Calculations on orthorhombic LaGeNO2 (I2_12_12_1) with HSE06 yield a computed smallest direct gap of 1.116 eV. With B3LYP, we obtain for trigonal Zr2SSe3 (P3m1) a computed smallest direct gap of 2.002 eV. With HSE06@PBE, we obtain for α-quartz silicon(IV) oxide (P3_221) (-2.4% axial strain in the [0001] direction) a computed smallest direct gap of 7.881 eV. In the lab, unstrained SiO2 (P42/mnm) shows an optical gap of 8.75 eV (single crystal, 290 K, optical absorption threshold). With PBEsol0, we obtain for cubic PtHfSi (F-43m) a computed smallest direct gap of 3.677 eV. Calculations on tetragonal SnZrBa2O6 (I4/m) (at the lattice parameters of Sr2ZrSnO6) with PBE0@PBE yield a computed smallest direct gap of 7.320 eV. In the lab, unstrained BaZr0.5Sn0.5O3 (alloy, Pm-3m) shows a band gap of 4.2 eV (UV-vis diffuse reflectance at room temperature). With HSE06, we obtain for LaTaO4 (P-4m2) a computed smallest direct gap of 4.040 eV. Calculations on monoclinic In3AlSc2N6 (C2/m) with TASK yield a computed smallest direct gap of 3.456 eV. Calculations on rhombohedral Zn2SeTe (R3m) with WC yield a computed smallest direct gap of 0.540 eV. In the lab, ZnSe0.5Te0.5 (alloy, F-43m) shows a band gap of 2.3 eV. With GW (G₀W₀@PBE), we obtain for wurtzite lithium fluoride (P6_3mc) (-2% (0001) biaxial strain) a computed smallest direct gap of 12.23 eV. Experimentally, unstrained LiF (NaCl structure, Fm-3m) has a band gap of 13.6 eV. Calculations on tetragonal Al4GaP5 (I-4m2) (+1% (001) biaxial strain) with LAK yield a computed smallest direct gap of 2.308 eV. Calculations on MgSnO2 (P4mm) with r2SCAN yield a computed smallest direct gap of 2.320 eV. Calculations on a sheet of SnPtS4 (+2% biaxial strain in its plane) with PBEsol yield a computed smallest direct gap of 1.696 eV. Calculations on anti-K2NiF4-type Bi2Ca4O with PBE+D3(BJ) yield a computed smallest direct gap of 1.042 eV. With r2SCAN+D3(BJ)-ATM, we obtain for B4 zinc monoxide (+0.8% axial strain in the [1-100] direction) a computed smallest direct gap of 1.237 eV. Experiment gives unstrained ZnO (wurtzite, P63mc) a band gap of 3.37 eV (bulk). Calculations on Cs6OCl4 (R-3c) (-1.6% uniaxial strain along [11-20]) with PBE0@PBE yield a computed smallest direct gap of 4.484 eV. With PBEsol, we obtain for SnGe2Se2Te (P3m1) a computed smallest direct gap of 0.358 eV.